Formula; Symmetry; System; Method; Remark; Result; experiment
Mg4PdTl; I422; -; HSE06; -; frequency of the lowest Γ-point optical mode (negative values denote imaginary frequencies) 68.69 cm-1; -
CaPbSO6; P312; -; HISS+SOC; -; frequency of the lowest Γ-point optical mode (negative values denote imaginary frequencies) 83.70 cm-1; -
Mg6SeSTe4; C2/m; -; r²SCAN+rVV10; -; heat of formation -1.15 eV/atom; -
SrAg2Ga2; I4/mmm; -; HSE12s; -; volume 22.5 Å3/atom; -
manganese gallium selenide; I-4; -; r2SCAN; -; maximum site-projected spin moment 4.436 μB; ordered moment = 4.8 μB (for Mn, neutron powder diffraction at 4.2 and 3 K)
TaIr3; P63/mmc; -; optB88-vdW; -; volume 15.2 Å3/atom; TaIr3 (Pm-3m): volume = 14.67 Å³/atom (diffraction)
Ta2ZnAl; Amm2; +3% biaxial strain parallel to (001); r2SCAN; -; frequency of the lowest Γ-point optical mode (negative values denote imaginary frequencies) 71.27 cm-1; -
Ir4Ni2AlIn5; I4/mmm; -; MACE-MPA-0 (machine-learned potential); -; bulk modulus B 166 GPa; -
iron tetraboride; Immm; -; PBEsol; -; density of states within about 0.2 eV of the Fermi energy 0.192 states/eV per atom; -
Pb4Zn2S3Se3; C2/m; -; PBEsol; -; heat of formation -0.47 eV/atom; -
Rb2Ag2HfS4; C222; -; r2SCAN; -; heat of formation -1.22 eV/atom; -
Rb3TeF; Pm-3m; +2% biaxial strain in the (001) plane; LDA; without LO-TO splitting; highest-frequency Γ mode without LO–TO splitting 226 cm-1; -
BeHg3Te4; I-42m; -; r2SCAN; -; calculated band gap 0.40 eV; -
NbWSeTe3; P3m1; -; HSE06; -; calculated band gap 0.00 eV; -
HPbSeCl; C2/m; (001) plane strained biaxially by +3%, remaining dimensions unchanged; rVV10; -; calculated band gap 1.54 eV; -
CsBa2O6At; R-3; on the lattice of RbBa2O6At; HSE06; -; calculated smallest valence-to-conduction band gap at the same k-point 3.712 eV; -